Calculations on hexagonal ScC2 [P6/mmm] with SCAN yield a near-Fermi-level density of states (DOS, window half-width ≈ 0.2 eV) of 0.327 states/eV per atom and a ⟨vF⟩ of 6.751 10⁵ m/s.
Experimentally, Ag (P63/mmc) has a volume of 18.04 Å³/atom (diffraction). Calculations on 4H-Ag [P63/mmc] with PBE+rVV10L yield a mean atomic volume of 17.4 Å^3/atom.
With PBEsol, we obtain for tetragonal ordered AlAs0.5Sb0.5 [P-4m2] (-1% (001) biaxial strain) a transverse wave speed cT in a polycrystalline solid of 2.877 km s⁻¹ and a Debye temperature derived from elastic moduli of 323.6 K.
Experimentally, SrWO4 (I41/a) has a highest zone-centre phonon of 921 cm⁻¹ (room-temperature Raman scattering). With PBEsol, we obtain for scheelite SrWO4 [I41/a] (remark: without LO-TO splitting) a highest-frequency Γ mode without LO–TO splitting of 912 1/cm.